{"formula": "La2CdO4", "sg": "Fd-3m", "xc": "hybrid DFT (HSE06)", "theoretical band-gap energy [eV]": 3.43}
{"formula": "Fe4SrSb12", "sg": "Im-3", "xc": "DFT (r2SCAN)", "mass density [g/cc]": 7.50, "decomposition energy (negative if stable) [meV/atom]": 41, "E_coh [eV/atom]": 3.10, "electronic density of states at the Fermi level N(E_F) [per eV per atom]": 0.28}
{"formula": "zinc blende GaAs", "xc": "HSEsol", "V/N [Å^3/atom]": 22.3, "observed": "volume 22.59 Å³/atom (diffraction)"}
{"formula": "Zn2CaSb2", "sg": "P-3m1", "xc": "DFT (r2SCAN)", "ΔE_f [eV/atom]": -0.57}
{"formula": "(10-10)-oriented In4Y3Ca surface", "sg": "R-3m", "xc": "r2SCAN+rVV10", "E_surf [J m-2]": 1.11}
{"formula": "1T-TiTe2", "xc": "DFT (r2SCAN)", "ΔE_f [eV/atom]": -0.83, "observed": "formation enthalpy -50.9 kcal/mol, or -0.736 eV/atom"}
{"formula": "Zr2YN3", "sg": "I4/mmm", "xc": "DFT (r2SCAN)", "mass density [g/cc]": 6.77, "decomposition energy (negative if stable) [meV/atom]": 46, "E_coh [eV/atom]": 6.89, "electronic density of states at the Fermi level N(E_F) [per eV per atom]": 0.25}
{"formula": "(100)-oriented TaNiSr2O6 surface", "sg": "I4/m", "xc": "DFT (r2SCAN)", "E_surf [J m-2]": 1.33}
{"formula": "AlTi2N", "sg": "P63/mmc", "xc": "DFT (r2SCAN)", "V/N [Å^3/atom]": 13.1}
{"formula": "CrNi2Se4", "sg": "Imma", "xc": "DFT (r2SCAN)", "mass density [g/cc]": 6.15, "decomposition energy (negative if stable) [meV/atom]": 23, "E_coh [eV/atom]": 3.78, "electronic density of states at the Fermi level N(E_F) [per eV per atom]": 0.40}
{"formula": "stannite CuZn2InS4", "sg": "I-42m", "xc": "PBEsol, with HSE06's band energies", "acoustic-phonon resistivity share ρ_ac/ρ for electrons (nearest 5%) [%]": 0.00, "electron transport lifetime τ_tr [fs]": 74, "electron mobility μ_e along the most favorable axis, from full electron–phonon matrix elements [cm²/Vs]": 680, "abs(S) at n_e = 10¹⁸ cm⁻³ (same model) [uV/K]": 240, "electron density-of-states effective mass (HSE06) [m_0]": 0.19, "basal-plane electron mobility (tetragonal, trigonal or hexagonal crystal) [cm²/Vs]": 680}
{"formula": "Sr14Sn3As12", "sg": "R3", "xc": "r2SCAN+rVV10", "lattice thermal conductivity along the most conductive direction at 300 K (BTE, r2SCAN) [W m⁻¹ K⁻¹]": 1.02, "gain in phonon thermal conductivity at 300 K on removing isotope scattering (r2SCAN with a dispersion correction) [%]": 0.1}
{"formula": "TaBa2S4", "sg": "I4/mmm", "xc": "r2SCAN+rVV10", "transport spin polarization (negative if minority spins dominate) [%]": 0.00, "√⟨v_F²⟩ [10⁵ m/s]": 5.05, "ħω_p (minimum over directions) [eV]": 0.29, "bulk resistivity times mean free path, ρ_0λ [10⁻¹⁶ Ω m²]": 40.6, "ρλ figure of merit along the optimum axis [10⁻¹⁶ Ω m²]": 27.2, "Drude plasma frequency for E ∥ a [eV]": 3.19}
{"formula": "(023)-oriented Pd5Si surface", "sg": "C2/m", "xc": "DFT (r2SCAN)", "electron work function [eV]": 4.95}
{"formula": "Sc4CSb2", "sg": "I4/mmm", "xc": "DFT (r2SCAN)", "width of the energy window where the principal components of Re ε differ in sign [eV]": 0.00, "chroma C*": 5, "L*": 65, "CIELAB red–green component": 1, "b* (yellowness/blueness)": -5, "lowest plasma energy ħω_p over all polarisations [eV]": 2.26}
{"formula": "Fe2Co4GaSi", "sg": "R-3m", "case": "(01-18) surface", "xc": "DFT (r2SCAN)", "E_surf [J m-2]": 2.38}